Calculated properties

NaCl (P63/mmc) by PBE => E − E_rocksalt 58.71 meV atom⁻¹
monoclinic Zn2SnGeO6 (#12), under uniaxial strain of +2% in the [001] direction by r2SCAN => unit cell dimension a 11.54 angstrom, b 3.094 angstrom, lattice parameter c 6.719 angstrom, ρ_calc 5.994 g/cm^3, ⟨d_NN⟩ 1.916 angstrom, shortest Ge nearest-neighbour distance 1.842 angstrom
orthorhombic TiSiO4 (#65), -2% (001) biaxial strain by r2SCAN => volume per atom 8.9 Å3/atom
trigonal ScGe2SbTe5 (#156) by rev-vdW-DF2 => unit cell dimension a 4.215 angstrom, lattice parameter c 17.06 angstrom, ρ_calc 6.010 g/cm^3, ⟨d_NN⟩ 2.932 angstrom, shortest Sb nearest-neighbour distance 2.975 angstrom, longest Sb–neighbour distance in the first coordination sphere 3.261 angstrom
TaCr2CN2 (Amm2) by MACE-MPA-0 (machine-learned potential) => volume per atom 9.2 Å3/atom
rhombohedral ScBi2FeO6 (#146) by LDA+U (remark: not the ground state) => net magnetic moment μ 0.50 μ_B/atom
tetragonal GaAlP2 (#115), -2.4% (100) biaxial strain by PBEsol (remark: doubtful) => mean high-frequency relative permittivity 9.425, long-wavelength index of refraction (isotropic average) 3.070
cubic WCl6 (#229), +1% (001) biaxial strain by rev-vdW-DF2 => calculated electronic band gap 1.80 eV
orthorhombic CsAgP2S6 (#44) by PET-OMat-S+D3(BJ) (machine-learned potential) (remark: doubtful: it relaxed to a cell whose proportions differ from the given one's by over 8%) => enthalpy of formation -0.47 eV per atom
Hf6Ni7Ga16 (Fm-3m) by PBE => volume per atom 15.2 Å3/atom
NiCu3 (P-6m2) by MACE-MPA-0 (machine-learned potential) => volume per atom 11.7 Å3/atom
alpha-Sn (#227) by PBE => bulk modulus K 36 GPa; vs experimental value: bulk modulus = 43 GPa (diamond cubic (alpha))